DFT results

Ga4B3N7 (space group No. 160) / PBE0 / volume 9 Å³/atom
In2Co (space group No. 70), P = 5 GPa / DFT-PBEsol / computed band gap 0.0 eV
Al3U (space group No. 221), +2.25% [001] uniaxial strain / DFT (LDA) (remark: not the ground state) / density of states within about 0.2 eV of the Fermi level 1.565 states/eV per atom / spin polarisation near the Fermi level 34.02 % / largest spin moment on one atom 1.668 μB / energy relative to the unstrained cell 4.101 meV/atom / uniaxial stress, positive in tension 3.268 GPa
1T-NbS2 (space group No. 164), +2% [11-20] uniaxial strain / PBEsol+DMFT / computed band gap 0.0 eV [measured: unstrained NbS2 (2H, P63/mmc): band gap = 0 eV (a metal, no gap)]
PtAl2Fe9 (space group No. 164) / MACE-MPA-0 (machine-learned potential) / bulk modulus 153 GPa
La2STeH2 (space group P-3m1) / MS1 / volume 20 Å³/atom
4H-GaSe, +1.2% [1-100] uniaxial strain / rev-vdW-DF2 / volume 25 Å³/atom [measured: unstrained GaSe (P63mc): volume = 24.41 Å³/atom (diffraction)]
Nb3BC3 (space group No. 44) / r2SCAN+SOC (remark: doubtful: it includes the strain energy of another functional's geometry) / formation energy -0.2 eV/atom
CuZn2Gd2 (space group No. 12) / PBEsol+SOC / magnetic moment 2.9 μB/atom
CdSe (space group I-43m) / PET-MAD-S 1.6 (machine-learned potential) / volume 37 Å³/atom [measured: CdSe (P63mc): volume = 28.05 Å³/atom (diffraction)]
ordered In0.5Al0.5As (space group No. 156), -3% isotropic strain within the (11-20) plane / DFT-PBEsol (remark: without LO-TO splitting) / highest zone-center phonon 361 cm-1
AuAsO2 (space group No. 12) / DFT (LDA) / hole mass (harmonic mean over directions) 0.533 m_e
defect chalcopyrite Ga2HgS4 (space group No. 82) / MACE-MPA-0 (machine-learned potential) / volume 24 Å³/atom [measured: volume = 22.21 Å³/atom (diffraction)]
Ag3ClI2 (space group No. 44) / DFT-r2SCAN / electron effective mass 0.23 m_e
Sn2VHfS8 (space group No. 156), alternating spin-up and spin-down (0001) planes / rVV10 / density of states within about 0.4 eV of the Fermi level 0.269 states/eV per atom / largest spin moment on one atom 1.217 μB / energy relative to the ferromagnetic start -0.03 meV per V atom
Pt7Co (space group I4/mmm) / DFT-PBEsol (remark: not the ground state) / volume 15 Å³/atom
wurtzite-derived Zn2PN3, +2.4% [100] uniaxial strain / DFT-r2SCAN / volume 11 Å³/atom
CoCr2B2 (space group No. 71) / RPA@r2SCAN / formation energy -0.3 eV/atom
Pb4Na2Rb2SbAs3 (space group No. 8), +2% equibiaxial strain in (001), other strain components zero / DFT-r2SCAN / hole mass (harmonic mean over directions) 0.423 m_e / energy relative to the unstrained cell 4.280 meV/atom / mean in-plane stress, positive in tension 0.975 GPa
SnClI (space group No. 62) / DFT (LDA) (remark: doubtful) / hole mass (harmonic mean over directions) 0.616 m_e
LaFeO3 (space group Pnma) / MS-B86bl / magnetic moment 0.2 μB/atom [measured: saturation moment per atom = 0.0088 μB (orthorhombic perovskite, single crystal, in a saturating field, weak ferromagnetic moment of canted antiferromagnet)]
Cr2Ti (space group No. 227), P = 8 GPa / optB88-vdW / density of states within about 0.2 eV of the Fermi level 0.563 states/eV per atom
N (space group C2221) / rev-vdW-DF2 (remark: doubtful: two programs disagree under rev-vdW-DF2) / volume 21 Å³/atom
RhMn2Se4 (space group No. 12), parallel (FM) spin order / AM05 / magnetic moment 0.9 μB/atom
PbSnIn2Pd8Sb4 (space group No. 65) / DFT-HSE06 / computed band gap 0.0 eV
Ga3As2Sb (space group P-3m1) / OFR2 / volume 20 Å³/atom
V3WS4Te4 (space group No. 187) / v2-sregTM / density of states within about 0.4 eV of the Fermi level 0.507 states/eV per atom / spin polarisation near the Fermi level -18.70 % / largest spin moment on one atom 0.864 μB
GaPtHfLi (space group No. 216) / DFT-HSE06 / density 12.20 g/cm³ / mean distance to the nearest neighbour 2.710 Å / lattice constant a 6.259 Å / mean distance from the Hf site to its 8 nearest neighbours 2.710 Å
Ta2Ba3O3S4 (space group No. 173) / DFT-HSE06 / volume 23 Å³/atom
CoAgAu5 (space group R3m), spins alternating (0001) planes / DFT-r2SCAN / density of states within about 0.4 eV of the Fermi level 0.427 states/eV per atom / largest spin moment on one atom 2.158 μB
In2MgSe2S2 (space group No. 5) / DFT-PBEsol / hole mass (harmonic mean over directions) 0.387 m_e / shear modulus (Hill average) 15.64 GPa / Young's modulus (Hill average) 40.31 GPa / Poisson's ratio (Hill average) 0.288 / longitudinal speed of sound in a polycrystal 3.494 km/s
K2O8IBr (space group No. 119) / DFT-PBEsol / volume 18 Å³/atom